Simulation summary

stishovite (SiO2) (P42/mnm, #136)
functional: rigid-ion Morse (force field)
relative energy vs. the Cmce polymorph: 161.4 meV atom⁻¹

WTaS2Se2 (P3m1, #156), -1.5% biaxial strain in the (0001) plane
functional: PBE+D3(BJ)
cell volume per atom: 18.8 Å³ per atom

NbNaS2 (P63/mmc, #194), +3% biaxial strain in the (10-10) plane, other dimensions held
functional: PET-OMAD-S (machine-learned potential)
strain energy E_s: 16.19 meV atom⁻¹
half-trace of the in-plane stress tensor (compression negative): 4.591 GPa

ordered BaHf0.5Ti0.5O3 (Fm-3m, #225)
functional: r2SCAN
remark: doubtful
hole effective mass (harmonic mean over directions): 1.154 m_0

Si2CN4 (Aea2), -1.2% biaxial strain in the (001) plane
functional: PBEsol
cell volume per atom: 13.1 Å³ per atom

Pt3SnSSe7 (P3m1, #156), +2.4% biaxial strain in the (0001) plane
functional: PBE+D3(BJ)
cell volume per atom: 21.1 Å³ per atom

ordered HfGe0.5Si0.5O4 (I-4, #82)
functional: SevenNet-0 (machine-learned potential)
C44: 75.41 GPa
VRH Poisson's ratio: 0.323
longitudinal acoustic velocity (polycrystalline average): 6.613 km s⁻¹
transverse elastic wave velocity in the polycrystal: 3.385 km s⁻¹
Θ_D (elastic): 520.7 K

Mg3Zr (Pm-3m, #221), on the lattice of ZrCd3
functional: LDA
density of states N(E) averaged over approximately E_F ± 0.2 eV: 0.892 states/eV per atom
mean carrier speed at the Fermi energy: 3.460 10⁵ m/s

ordered Hf0.5Ti0.5O2 (C2, #5), +2% biaxial strain in the (001) plane, other dimensions held
functional: GLLB-SC
calculated bandgap: 4.93 eV
expt.: Hf0.5Ti0.5O2 (orthorhombic, Pbcn): optical gap 3.42 eV (nanostructure, nanocrystalline sputtered film, allowed indirect transition, optical transmission)

Al3ScO6 (R3, #146)
functional: PBE
calculated bandgap: 5.18 eV

1T-TiSe2, at 6 GPa
functional: optB88-vdW
calculated bandgap: 0.00 eV
expt.: TiSe2 (1T, normal state (1x1x1), P-3m1) at ambient pressure: band gap 0.08 eV (300 K, ARPES)

Al2SrSi2 (P-3m1, #164), +1% uniaxial strain along [0001]
functional: PBEsol
cell length a: 4.170 angstrom
unit cell dimension c: 7.402 angstrom
density: 2.945 g/cm^3
average nearest-neighbor distance ⟨d_NN⟩: 2.646 angstrom
shortest Al–neighbor distance in the first coordination shell: 2.519 angstrom
longest Al bond length in the first coordination shell: 2.592 angstrom
expt.: unstrained Al2SrSi2 (trigonal CaAl2Si2-type, P-3m1): a = 4.19, c = 7.429 Å (powder XRD)

HfSiN2O (Cc)
functional: SevenNet-l3i5 (machine-learned potential)
lowest zone-center optical phonon frequency (negative if imaginary): 109.5 cm⁻¹

GaAl2AsSb2 (Cm)
functional: MACE-MPA-0 (machine-learned potential)
bulk modulus: 54 GPa

HfKCsF6 (P3m1, #156), -2.4% biaxial strain in the (0001) plane
functional: PET-OMat-S (machine-learned potential)
cell volume per atom: 18.6 Å³ per atom

Y2La4O9 (R3, #146), -0.5% biaxial strain in the (0001) plane
functional: PBEsol
cell volume per atom: 15.0 Å³ per atom